HSE06+D3 gives GaBrI2 [C2/m, #12] (at 4.5 GPa) a computed energy band gap of 3.17 eV.

HISS predicts that NbPd2Pt [P4/mmm, #123] has an atomic volume of 15.2 Å^3/atom.

PET-OMat-S (machine-learned potential) gives In3GaNAs3 [P3m1, #156] a shear modulus (VRH average) of 26.96 GPa, a Young's modulus (Voigt–Reuss–Hill average) of 70.07 GPa, an elastic constant C11 of 91.97 GPa, an elastic constant C12 of 40.96 GPa, an elastic constant C13 of 35.26 GPa and an elastic constant C33 of 119.2 GPa.

r2SCAN gives TaPd2Cu [I4/mmm, #139] a heat of formation of -0.32 eV per atom.

DSH predicts that CsKNaAs [P-3m1] (on the lattice of CsKNaP) has a computed energy band gap of 1.08 eV.

PBEsol predicts that MoNi5 [Cmmm] (at 8 GPa) has a computed energy band gap of 0.00 eV.

SevenNet-0 (machine-learned potential) predicts that ordered HgSn0.5Ge0.5As2 [I-4, #82] has an atomic volume of 28.5 Å^3/atom.

PBEsol predicts that Rh3Cu6InSn2 [C2/m] (+4.5% shear strain between [010] and [100]) has an average DOS within approximately ±0.4 eV of the Fermi level of 0.369 states/eV per atom, an energy difference ΔE with respect to the unstrained lattice of 6.494 meV atom⁻¹ and a shear stress of 3.293 GPa.

PBEsol predicts that chalcopyrite zinc silicon phosphide [I-42d, #122] ((100) biaxial strain, ε_∥ = +2%, ε_⊥ = 0) has a computed energy band gap of 1.25 eV. When unstrained ZnSiP2 (chalcopyrite, I-42d) is measured, the band gap is 2.05 eV (single crystal, 298 K, approximate value).

SCAN+rVV10 gives Zr2PdCu3In2 [P-4m2] (remark: doubtful: it includes the strain energy of another functional's geometry) a heat of formation of -0.46 eV per atom.

r2SCAN+rVV10 predicts that RbFeSe2 [C2/c, #15] (biaxially strained by +0.8% in the (010) plane) has a maximum local spin moment of 3.499 μB. Measurements on unstrained RbFeSe2 (C2/c) find an ordered moment of 2.66 μB (powder, for Fe, neutron diffraction).

LDA gives Ag4TiSe4 [I-42m] (remark: doubtful: it includes the strain energy of another functional's geometry) a heat of formation of -0.35 eV per atom.

RS-DDH predicts that pyrite-type GeN2 (biaxially strained by +0.5% in the (001) plane) has a computed energy band gap of 3.70 eV.

r2SCAN predicts that Ba2MgF6 [P-3m1] (remark: without LO-TO splitting) has a top zone-centre optical mode of 454 1/cm.

vdW-DF2 predicts that LaNi2PC [Cmcm, #63] has an atomic volume of 15.9 Å^3/atom.

HSE06 gives ordered Zn0.2Cd0.8S0.8Te0.2 [I-4, #82] a computed energy band gap of 2.00 eV.

vdW-DF-cx predicts that Cu2Te2S [C2/m, #12] has an average DOS within approximately ±0.2 eV of the Fermi level of 0.470 states/eV per atom.

AM05 gives GaSb4P2As3 [I-4m2] an atomic volume of 27.4 Å^3/atom.

r2SCAN gives ordered Pb2ZnSe2.5Te0.5 [P-3m1, #164] an average DOS within approximately ±0.4 eV of the Fermi level of 0.041 states/eV per atom.

TASK predicts that Zr2SnS6 [C2/m] has a computed energy band gap of 1.43 eV.

GFN1-xTB (tight binding) gives WHfMo2S8 [P-6m2, #187] (remark: doubtful: it relaxed to a cell whose proportions differ from the given one's by over 8%) a softest optical mode frequency at q = 0 (negative if unstable) of 13.91 1/cm.

PBEsol predicts that NbNiGe [P4/nmm, #129] (using the ZrNiGe cell parameters) has a phonon-limited basal-plane resistivity at room temperature of 64.53 μΩ-cm, a ρ_c (phonon-limited, 300 K) of 60.47 μΩ-cm, an electron-phonon coupling constant λ of 0.575 and an electronic MFP λ_e (T = 300 K) of 2.326 nm.

r2SCAN gives wurtzite BeO [P63mc] (+6.75% shear strain between [1-100] and [11-20]) a softest optical mode frequency at q = 0 (negative if unstable) of 331.0 1/cm, an average electronic part of the relative permittivity of 2.955 and a long-wavelength index of refraction (isotropic average) of 1.719. As measured, unstrained BeO (P63mc) has an electronic permittivity of 2.93 (infrared Lorentz oscillator parameter). As measured, unstrained BeO (hexagonal, P63mc) has a refractive index of 1.719 (293 K).

HSEsol predicts that ZrTiAgIn [P4mm, #99] has a computed energy band gap of 0.00 eV.